Volume, by material and method

BaZn2(PO4)2 (P21/c): experiment: 14.78 Å³/atom (diffraction) | calculated: HSE 14.95 Å³/atom; r²SCAN 14.76 Å³/atom
Pt(NH3)2Cl2 (P4/mnc): experiment: 11.83 Å³/atom (293 K, diffraction) | calculated: r²SCAN+rVV10 11.51 Å³/atom
scrutinyite (PbO2): experiment: 13.49 Å³/atom (diffraction); 13.49 Å³/atom (diffraction) | calculated: r²SCAN 13.7 Å³/atom; HSE 13.5 Å³/atom; LDA 13.31 Å³/atom; GGA-PBEsol 13.72 Å³/atom; GGA-PBE 14.37 Å³/atom
Ag3BO3 (R-3c): experiment: 13.59 Å³/atom (diffraction) | calculated: HSE 14.12 Å³/atom; r²SCAN 13.62 Å³/atom; GGA-PBE 14.38 Å³/atom; SevenNet-0 (machine-learned potential) 14.57 Å³/atom; r²SCAN+rVV10 13.23 Å³/atom
K2NaZn2H5C4O14 (P21/c): experiment: 10.71 Å³/atom (diffraction) | calculated: r²SCAN+rVV10 10.33 Å³/atom
ErB2C2 (P4/mbm): experiment: 9.97 Å³/atom (diffraction) | calculated: GGA-PBE 9.99 Å³/atom; r²SCAN 9.9 Å³/atom
C8H8O4Zn (P-1): experiment: 9.98 Å³/atom (293 K, diffraction) | calculated: r²SCAN+rVV10 9.32 Å³/atom
wurtzite CdS: experiment: 25.12 Å³/atom (diffraction) | calculated: PBE0 25.45 Å³/atom; GGA-PBEsol 24.82 Å³/atom; r²SCAN 25.4 Å³/atom; r²SCAN-L 25.56 Å³/atom; LDA 24.07 Å³/atom